DFT results

At the GGA-PBE level, RuRhAgAl(110) surface [F-43m] (6.6-Å-thick slab) shows an average nearest-neighbor distance of 2.581 Å, a distance between the top and bottom atomic planes of the slab of 5.129 Å and a minimum distance between any two atoms of 2.524 Å.
According to PBE+D3(BJ), a two-dimensional (2D) nanosheet of Sb6STe8 [C2/m] (1-layer) has a computed minimum vertical band gap of 0.849 eV.
According to GGA-PBE, Ba3B6SnGeO16 [P1] (remark: doubtful: it includes the strain energy of another functional's geometry) has a mixing energy relative to Ba3B6Ge2O16 and Ba3B6Sn2O16 in the P-1 structure of 6.548 meV/atom.
According to GGA-PBE, Nb2AsPO10 [P-4m2] has a computed band-gap energy of 3.23 eV.
At the DFT-LDA level, In substituting for Bi in Sr4Bi3 [I-43d] (16.7% In) shows a density of states within about 0.4 eV of the Fermi energy of 0.544 states/eV per atom.
According to GGA-PBE, Ag2CdSn(010) surface [P21/m] (9.6-Å-thick slab) (remark: doubtful) has a density of states within about 0.2 eV of the Fermi energy of 0.373 states/eV per atom.
At the optB88-vdW level, TiW(010) surface [Cmmm] (6.8-Å-thick slab) shows a computed band-gap energy of 0.00 eV.
At the PET-OMAD-S (machine-learned potential) level, BaSnS2 [P21/c] shows an enthalpy of formation of -1.33 eV per atom.
At the SevenNet-0 (machine-learned potential) level, ordered InAs0.5P0.5 [P3m1] shows a single-crystal elastic constant C44 of 20.92 GPa, a ν (Hill average) of 0.303, a longitudinal wave velocity of the polycrystalline aggregate of 4.051 km/s, a polycrystalline transverse sound velocity of 2.154 km/s and a θD from the mean sound velocity of 236.6 K.
According to GGA-PBEsol, Ga5AlN6(10-10) surface [P31m] (4.8-Å-thick slab) has an ionization energy of 5.63 eV.
According to GGA-PBEsol, MgGeO3 [C2/m] (remark: doubtful) has a reciprocal of the direction-averaged inverse hole effective mass of 7.672 mₑ.
At the GGA-PBE level, the (100) surface of Ag3PS4 [Pmn21] (3.8 Å film) shows an EA of 3.48 eV.
At the optB86b-vdW level, a two-dimensional (2D) nanosheet of nickel monoselenide (NiSe) [P4/nmm] (number of layers: 3) shows a density of states within about 0.2 eV of the Fermi energy of 1.230 states/eV per atom.
According to GGA-PBE, α-PbO2-type germanium oxide [Pbcn] (remark: doubtful: it includes the strain energy of another functional's geometry) has an enthalpy of formation of -1.44 eV per atom. Experimentally, GeO2 (quartz type, P3121) has a formation enthalpy of -131.7 kcal/mol, or -1.904 eV/atom.
At the r2SCAN meta-GGA level, ZrTi2(11-20) surface [P-6m2] (11.7-Å-thick slab) shows a surface formation energy of 2.05 J/m².
At the vdW-DF-C09 level, ZrTi5N6(100) surface [C2/m] (19.2-Å-thick slab) shows a density of states within about 0.2 eV of the Fermi energy of 0.430 states/eV per atom.
At the GGA-PBEsol level, NaInTe2(101) surface [I4/mcm] (8.1-Å-thick slab) shows an EA of 3.88 eV.
According to MACE-MPA-0+D3(BJ) (machine-learned potential), an O_N center in trigermanium tetranitride (Ge3N4) [I-43d] (on 1 of 16 sublattice sites) has a substitution energy of -1.83 eV.
At the DFT-LDA level, the (001) surface of rock-salt RbCl [Fm-3m] (6.5 Å film) (remark: doubtful: it includes the strain energy of another functional's geometry) shows a surface formation energy of 0.17 J/m².
According to r2SCAN meta-GGA, the (010) surface of CuSe2 [Pnnm] (15.3 Å film) has a computed band-gap energy of 0.00 eV. Experiment gives bulk CuSe2 (Pa-3) a band gap of 0 eV (a metal, no gap).
According to GGA-PBEsol, LuNiP [F-43m] has a computed minimum vertical band gap of 1.179 eV.
At the r2SCAN meta-GGA level, the (10-10) surface of Hf2TiC3 [P-3m1] (5.5 Å film) shows an electron work function of 3.78 eV.
According to GGA-PBE, CuBiOTe(100) surface [P4/nmm] (8.1-Å-thick slab) has an EA of 3.69 eV.
At the GGA-PBEsol level, a Sb_Si center in willemite-II trisilicon tetranitride (on 1 of 12 sublattice sites) (remark: doubtful: the moment doesn't fit the electron count, so bands are partly filled on this k-mesh) shows a net spin magnetic moment per cell of 0.761 μ_B and a highest spin magnetic moment among all atomic sites of 0.149 μ_B.